Na2V3O7 (P-3) | r2SCAN+U | density 3.18 g/cm³ | energy above the lowest-energy combination of other phases 13 meV per atom
tetragonal InAgGeSe4 (I-4) | r2SCAN+rVV10 | density 5.59 g/cm³ | energy above the lowest-energy combination of other phases -16 meV per atom | cohesive energy (E_coh) 3.39 eV/atom
trigonal AlBi2Te3 (P-3m1) | r2SCAN+D4 | modulus of rigidity 12 GPa | E 31 GPa
trigonal Zr2NH2 (P-3m1) | DFT (r2SCAN) | line resistivity at 8 nm linewidth and 300 K (square cross-section, r2SCAN) 24.5 micro-ohm cm
orthorhombic CsB2PO6 (Pna21) | DFT (r2SCAN) | E_form -2.53 eV/atom
fluorite-type cobalt disilicide, gap: HSE06 | an index that was given by hand (remark: with an index that was given by hand) | best focus (BF) difference between two pitches on the photomask 12.9 nm | thickness giving an optical density (OD) of 3 at a wavelength of 193 nm 36 nm | image contrast of the mask's dense lines 90.6 % | film refractive index at 193 nm 1.11 | k (film, λ = 193 nm) 3.02
Cs2GeCl2F2 (Fmm2) | r2SCAN+rVV10 | modulus of rigidity 7 GPa | E 19 GPa
tetragonal Bi2Rh2Sr (P4/nmm), (103) surface plane | DFT (r2SCAN) | workfunction 3.80 eV
GeVF8 (Pmna) | r2SCAN+U+rVV10 | magnetization M 0.00 μB per atom
Pd3RuO8 (R-3m), (10-11) surface | DFT (r2SCAN) | E_surf 0.92 J m-2
triclinic Ti2MgBi2PbO9 (P1) | hybrid DFT (HSE06) | E_form -2.18 eV/atom
rhombohedral V2TiN3 (R-3m), (10-11) surface plane | DFT (r2SCAN) | E_surf 1.95 J m-2
Rb2CuOsO6 (I4/mmm), temperature: 300 | Boltzmann equation in r2SCAN+U | average frequency-normalised phonon broadening at 300 K at the r2SCAN+U level 3.1 % | off-diagonal share of the phonon thermal conductivity at 300 K in an r2SCAN+U BTE calculation 6.12 %
cubic CoK3O4 (P213), spin polarization neglected | r2SCAN+U | average volume per atom 17.0 Å^3/atom
NdBiBr (P4/nmm) | r2SCAN+rVV10 | bulk modulus B0 42 GPa
rhombohedral MgYNaTeSe2 (R3m), (11-20) surface plane | DFT (r2SCAN) | E_surf 0.60 J m-2
HfTi3O8 (P-4m2) | HSE06+D3 | magnetization M 0.00 μB per atom
rhombohedral InBiTe2 (R-3m), (21-34) surface plane | r2SCAN+rVV10 | E_surf 0.42 J m-2
hexagonal Ta3Te4 (P63/m) | r2SCAN+rVV10 | magnetization M 0.00 μB per atom
monoclinic NbNa2Se3 (C2/m) | r2SCAN+rVV10 | bulk modulus B0 45 GPa
Cs3AgAl4O8 (P-1) | DFT-PBEsol | calculated Eg 2.87 eV
hexagonal lithium strontium orthophosphate (P63) | DFT (r2SCAN) | density 3.50 g/cm³ | energy above the lowest-energy combination of other phases 27 meV per atom | cohesive energy (E_coh) 5.51 eV/atom
orthorhombic Ba3BN3 (Cmcm) | hybrid DFT (HSE06) | calculated Eg 1.87 eV
orthorhombic Sn3HfO8 (Pmmm) | DFT (r2SCAN) | modulus of rigidity 101 GPa | E 261 GPa
trirutile VTa2O6 | r2SCAN+U | density 8.09 g/cm³ | energy above the lowest-energy combination of other phases -60 meV per atom
Cs2I4O11 (P1) | hybrid DFT (HSE06) | average volume per atom 20.3 Å^3/atom; vs experimental value: Cs2I4O11 (P21/c): volume 19.29 Å³/atom (293 K, diffraction)
monoclinic SnBaRb2Te4 (P21/c) | r2SCANh | magnetization M 0.00 μB per atom
monoclinic BeBaTe2 (C2/c) | DFT (r2SCAN) | density 5.21 g/cm³ | cohesive energy (E_coh) 3.76 eV/atom
monoclinic TiCdDy6O12 (Cm) | DFT (r2SCAN) | density 8.13 g/cm³ | energy above the lowest-energy combination of other phases 45 meV per atom
LuMn3B2 (P6/mmm) | DFT (r2SCAN) | bulk modulus B0 148 GPa
cubic Pd6Ni2Fe3Si2 (I-43m) | DFT (r2SCAN) | magnetization M 0.86 μB per atom
β-platinic oxide (Pnnm), temperature: 600, doping: 21 | scattering in proportion to the density of states in r2SCAN with spin-orbit coupling | Seebeck coefficient α with DOS-proportional scattering at an n-type doping level of 10²¹ cm⁻³ and 600 K -219 μV/K | S (p-type, 10²¹ cm⁻³, 600 K, 1/τ ∝ DOS) 168 μV/K